Computed values

[r2SCAN+rVV10] Au2 Cs2 Te4 Ti1 in C222, orthorhombic: computed band gap = 0.94 eV
[r²SCAN] Ba2 In2 O5 in C2/c, monoclinic: computed band gap = 1.32 eV; vs expt.: Ba2 In2 O5 (Ima2): optical gap 2.94 eV (at an unstated temperature, by diffuse reflectance spectroscopy, on a polycrystal)
[r2SCAN+U] In1 Ni2 O6 Ta1 in R3, rhombohedral: computed band gap = 3.41 eV
[r2SCAN+U] Ba1 C2 Co1 O6 in P-1, triclinic: computed band gap = 3.53 eV
[r²SCAN] O2 Rb1 Sm1 in R-3m, rhombohedral (remark: 4f levels left out): computed band gap = 3.93 eV
[r²SCAN] Mg2 O7 Te2 in Cm, monoclinic: computed band gap = 3.51 eV
[r²SCAN] suanite (Mg2B2O5): computed band gap = 6.11 eV
[r²SCAN] AuInCr4S8 in F-43m: computed band gap = 0.38 eV
[r2SCAN+rVV10] As1 Mg2 P3 Sn2 in C2, monoclinic: computed band gap = 1.57 eV
[r²SCAN] Li1 Nd1 O4 Ti1 in P4/nmm, tetragonal (remark: 4f levels left out): computed band gap = 2.87 eV
[r²SCAN] O3 Ru1 Sr1 in P21/m, monoclinic: computed band gap = 1.05 eV; vs expt.: O3 Ru1 Sr1 (Pnma): band gap 0 eV (a metal, no gap)
[r²SCAN] Cl2 O1 Pd2 in I41/amd, tetragonal: computed band gap = 1.04 eV
[r2SCAN+rVV10] Al1 Cu2 In1 Te4 in I-42m, tetragonal: computed band gap = 0.65 eV
[r2SCAN+rVV10] weissbergite (TlSbS2) in P-1, triclinic: computed band gap = 1.50 eV; vs expt.: band gap 1.56 eV (300 K, indirect, reflectivity)
[r²SCAN] Li1 Te2 Ti1 in P-3m1, trigonal: computed band gap = 0.00 eV
[r²SCAN] rutile-type RhO2: computed band gap = 0.00 eV
[r²SCAN] Gd4 O12 Zr3 in P1, triclinic: computed band gap = 4.45 eV
[r2SCAN+rVV10] ordered Cd0.5Zn0.5Se in R3m, rhombohedral: computed band gap = 1.18 eV; vs expt.: Cd0.5Zn0.5Se (alloy, F-43m): band gap 2.1 eV (experimental value quoted from Adachi's 2009 compilation)
[r²SCAN] Ag4 O5 Te1 in C2/c, monoclinic: computed band gap = 0.24 eV
[r2SCAN+U+rVV10] Ca1 Cl5 K1 Mn1 in C2/c, monoclinic: computed band gap = 4.85 eV
[r²SCAN] Li4 N2 Sr1 in I41/amd, tetragonal: computed band gap = 1.33 eV
[r²SCAN] Nb3 S6 Sn1 in P6322, hexagonal: computed band gap = 0.00 eV
[r2SCAN+rVV10] příbramite (CuSbSe2) in Pnma: computed band gap = 0.71 eV; vs expt.: band gap 1.09 eV (approximate value)
[r²SCAN] NaVSe2 in R-3m: computed band gap = 0.00 eV
[r²SCAN] Bi1 Ca1 La1 O6 Sr1 in P-4n2, tetragonal: computed band gap = 3.05 eV
[r²SCAN] Nd2 O2 Te1 in I4/mmm, tetragonal (remark: 4f levels left out): computed band gap = 1.97 eV
[r²SCAN] Al1 Ca1 F14 Mg3 Na3 in R-3m, rhombohedral: computed band gap = 7.96 eV
[r2SCAN+U] Bi12NiO20 in C2: computed band gap = 0.07 eV
[r2SCAN+rVV10] Ga2TeS4 in I4/m: computed band gap = 2.03 eV
[r²SCAN] α-PrB3O6 (remark: 4f levels left out): computed band gap = 6.18 eV
[r2SCAN+rVV10] Ba1 C2 F6 O6 S2 in C2/c, monoclinic: computed band gap = 7.28 eV
[r²SCAN] B1 O8 P2 Rb1 Zn1 in P-1, triclinic: computed band gap = 5.75 eV